{"formula": "Fe3Ni", "sg": "Immm", "case": "at a pressure of 2 GPa", "xc": "GGA-PBEsol", "net moment [μB/atom]": 2.09}
{"formula": "MoMnBr5", "sg": "C2/c", "xc": "vdW-DF-C09", "net moment [μB/atom]": 0.29}
{"formula": "InTi4NiSe8", "sg": "F-43m", "xc": "HSE", "net moment [μB/atom]": 0.14}
{"formula": "Cs2KTiF6", "sg": "Fm-3m", "xc": "r²SCAN", "net moment [μB/atom]": 0.10}
{"formula": "MoMnFeZn", "sg": "F-43m", "case": "ε_biax = -4.5% in the (001) plane, all other strains zero", "xc": "GGA-PBEsol", "net moment [μB/atom]": 0.20}
{"formula": "NbMnAl", "sg": "P6_3/mmc", "xc": "DFT-LDA", "net moment [μB/atom]": 0.60}
{"formula": "V8Ru3Pd", "sg": "P4/mmm", "xc": "GGA-PBEsol", "net moment [μB/atom]": 0.05}
{"formula": "Ba2UCuO6", "sg": "I4/m", "xc": "PBEsol+U", "net moment [μB/atom]": 0.10}
{"formula": "YFeZn5", "sg": "P4/mmm", "xc": "GGA-PBEsol", "remark": "not the ground state", "net moment [μB/atom]": 0.00}
{"formula": "Mn2CoN", "sg": "P-6m2", "xc": "BLYP", "net moment [μB/atom]": 0.54}
{"formula": "Ca2RuO4 (dicalcium ruthenate)", "sg": "Cmce", "case": "at a pressure of 8 GPa", "xc": "BLYP", "net moment [μB/atom]": 0.20}
{"formula": "MnCoB2", "sg": "Pmc2_1", "xc": "HSEsol", "net moment [μB/atom]": 0.95, "lab value": "Co0.5Mn0.5B (alloy, Pnma): saturation moment per atom 0.4245 μB (VSM)"}
{"formula": "MnCr6Al6", "sg": "Immm", "xc": "DFT-LDA", "remark": "doubtful", "net moment [μB/atom]": 0.25}
{"formula": "Mn4Ir2Co", "sg": "R-3m", "xc": "GGA-PBEsol", "net moment [μB/atom]": 1.88}
{"formula": "MnRu4Pb3", "sg": "I4/mmm", "xc": "WC", "net moment [μB/atom]": 0.00}
{"formula": "FePt3Co12", "sg": "P4/mmm", "xc": "GGA-PBEsol", "net moment [μB/atom]": 1.49}
{"formula": "β-uranium disilicide", "case": "under biaxial strain of +3% in the (10-10) plane", "xc": "GGA-PBEsol", "net moment [μB/atom]": 0.55}
{"formula": "BaLaFeSnO6", "sg": "Pc", "case": "antiferromagnetic order between adjacent (001) planes", "xc": "TASK", "net moment [μB/atom]": 0.00}
{"formula": "V4CoSe8", "sg": "C2/m", "case": "keeping the Ti4CoSe8 lattice", "xc": "HSE", "net moment [μB/atom]": 0.54}
{"formula": "SnCu3O4", "sg": "Pc", "xc": "DFT-LDA", "net moment [μB/atom]": 0.08}
{"formula": "MnCo3", "sg": "P6_3/mmc", "xc": "BLYP+SOC", "remark": "doubtful", "net moment [μB/atom]": 0.03, "lab value": "Co0.75Mn0.25 (alloy, Fm-3m): saturation moment per atom 0.5 μB (magnetisation)"}
{"formula": "BaSrFe4O8", "sg": "P-31m", "xc": "HSE", "remark": "not the ground state", "net moment [μB/atom]": 1.43}
{"formula": "RuPtPdCu", "sg": "F-43m", "case": "keeping the FePtPdCu lattice", "xc": "r²SCAN", "net moment [μB/atom]": 0.71}
{"formula": "MnCo2Zn3", "sg": "Cmmm", "xc": "GGA-PBEsol", "net moment [μB/atom]": 0.88}